Simulation summary

| Formula | Symmetry | System | Method | Coherence fraction κC/κL at 300 K (MLIP, BTE) [%] | 4ph share of the total scattering rate of heat-carrying phonons at 300 K (phonon BTE with an ML potential) [%] | Thermal-conductivity-weighted median phonon mean free path at 300 K from the BTE with a machine-learning interatomic potential [nm] | aa component of the lattice thermal conductivity tensor at 300 K (phonon Boltzmann equation, ML interatomic potential) [W m⁻¹ K⁻¹] | Lattice contribution to the thermal conductivity along b at 300 K (Boltzmann transport, ML interatomic potential) [W m⁻¹ K⁻¹] | c-axis phonon thermal conductivity κph at T = 300 K (Boltzmann transport equation, MLFF) [W m⁻¹ K⁻¹] | expt. |
|---|---|---|---|---|---|---|---|---|---|---|
| calcium orthogermanate | P2_1/c | temperature: 300 | Boltzmann equation in PET-MAD, on a structure that the potential relaxed and DFT didn't | 30.66 | 9.8 | 6.7 | 2.42 | 2.55 | 2.31 | Ca2GeO4 (cunyite, Pnma): thermal conductivity 0.03 W/(cm K), or 3 W/(m K) (298 K, Cr4+-doped laser crystal) |
| Sc2Si2O7 | C2/m | temperature: 300 | Boltzmann equation in PET-OMat, on a structure that the potential relaxed and DFT didn't | 4.92 | 8.4 | 33.9 | 8.11 | 8.10 | 9.77 | thermal conductivity 9.3 W/(m K) (polycrystal, 295 K, steady-state thermoreflectance) |
| ordered Mg2Ge0.5Si0.5 | R-3m | temperature: 300 | Boltzmann equation in PET-MAD, on a structure that the potential relaxed and DFT didn't | 3.47 | 4.7 | 26.8 | 6.80 | 6.80 | 6.18 | - |
| CuZnGaTe3 | Cm | temperature: 300 | Boltzmann equation in PET-MAD, on a structure that the potential relaxed and DFT didn't | 0.47 | 15.2 | 145.7 | 11.66 | 11.56 | 10.83 | - |
| Ca3B2O6 | Pnnm | temperature: 300 | Boltzmann equation in PET-MAD, on a structure that the potential relaxed and DFT didn't | 5.23 | 6.3 | 25.5 | 7.16 | 7.95 | 5.77 | - |
| Cu2GaAlS4 | I-4 | temperature: 300 | Boltzmann equation in PET-MAD, on a structure that the potential relaxed and DFT didn't | 2.57 | 15.7 | 205.2 | 5.46 | 5.46 | 5.49 | - |
| beta-boron trioxide | - | temperature: 300, grain: 20 | Boltzmann equation in PET-MAD, on a structure that the potential relaxed and DFT didn't | 0.31 | 2.1 | 144.5 | 111.78 | 96.89 | 103.64 | B2O3 (amorphous): thermal conductivity 0.58 W/(m K) (300 K) |
| Cs2GeTe4 | Pnma | temperature: 300 | Boltzmann equation in PET-MAD, on a structure that the potential relaxed and DFT didn't | 25.17 | 10.0 | 9.8 | 0.24 | 0.47 | 0.30 | - |
| GaAl2P3 | P3m1 | temperature: 300 | Boltzmann equation in PET-MAD, on a structure that the potential relaxed and DFT didn't | 0.44 | 7.6 | 219.7 | 56.13 | 56.13 | 35.91 | - |
| MgAl2SiN4 | Pmn2_1 | temperature: 300 | Boltzmann equation in PET-MAD, on a structure that the potential relaxed and DFT didn't | 0.30 | 1.9 | 224.7 | 88.39 | 95.07 | 94.82 | - |
| GeW2O8 | P2/c | temperature: 300 | Boltzmann equation in PET-MAD, on a structure that the potential relaxed and DFT didn't | 4.01 | 2.5 | 59.6 | 9.47 | 8.62 | 9.20 | - |
| Al2Si2O7 | C2/c | temperature: 300 | Boltzmann equation in PET-MAD, on a structure that the potential relaxed and DFT didn't | 3.19 | 6.0 | 87.0 | 17.48 | 17.48 | 16.20 | - |